DFT results

Crystal, Symmetry, Case, Method, V/N [Å³ per atom], expt.
ordered In0.8Al0.2As, R3m, -, LDA, 26.7, -
MnFe2Ni intermetallic, P3m1, -, SevenNet-0 (machine-learned potential), 10.7, -
Ir2Co3Ni intermetallic, C2/m, -1.2% uniaxial strain along [001], SevenNet-0 (machine-learned potential), 12.1, -
ordered Ga0.4Al0.6As, I-4m2, +1.6% biaxial strain in the (001) plane, revPBE+D3(BJ), 22.7, -
CrN (chromium mononitride), I4/mmm, -1% uniaxial strain along [001], SevenNet-l3i5 (machine-learned potential), 9.0, unstrained CrN (Fm-3m): volume 8.92 Å³/atom (diffraction)
In2PI, P-6m2, -, rev-vdW-DF2, 37.8, -
VAl3O6 (vanadium aluminum oxide), R3, -, PBE, 9.2, -
Mn3SnC (manganese tin carbide), P-4m2, -, optB88-vdW, 12.4, -
Li2PNO2, Cmc21, +1% biaxial strain in the (010) plane, r2SCAN, 9.6, -
Sn3S2, P21/m, -, PBE, 27.1, -
wurtzite aluminium phosphide, -, -, WC, 20.7, -
beta-trilithium arsenate, -, -, PET-OMAD-S (machine-learned potential), 10.6, -
Ta4ZrCN4, R3m, at 7.5 GPa, PBE, 10.9, -
WSiC2, P3m1, -1% biaxial strain in the (0001) plane, PET-OMat-S (machine-learned potential), 11.5, -
α-PbO2-type germanium oxide, -, -, PET-OMat-S (machine-learned potential), 9.5, GeO2 (P42/mnm): volume 9.23 Å³/atom (diffraction)
ScZnAlC2 (scandium zinc aluminum carbide), P-4m2, at 4 GPa, MACE-MPA-0 (machine-learned potential), 13.1, -
PdCo3GeSi3, R3, +2% biaxial strain in the (0001) plane, r²SCAN+rVV10, 11.9, -
fcc cobalt, -, -, WC, 10.5, volume 11.13 Å³/atom (diffraction)
ordered Hg0.5Zn0.5S, R3m, -0.8% biaxial strain in the (11-20) plane, PBEsol, 22.0, -
LiBrF, I4/mmm, -, LDA, 16.1, -
MgZn2O3 (magnesium zinc oxide), Cm, +0.75% biaxial strain in the (001) plane, PET-OMAD-S (machine-learned potential), 11.9, -
ordered Hg0.25Zn0.75S, P3m1, -, PBEsol, 20.7, -
PX-phase lead titanium oxide, -, +1% biaxial strain in the (110) plane, SevenNet-0 (machine-learned potential), 15.6, "unstrained PbTiO3 (I4/m): volume 14.65 Å³/atom (293 K, diffraction)"
CrSe (chromium(II) selenide), P63/mmc, -, BLYP, 19.3, volume 17.97 Å³/atom (diffraction)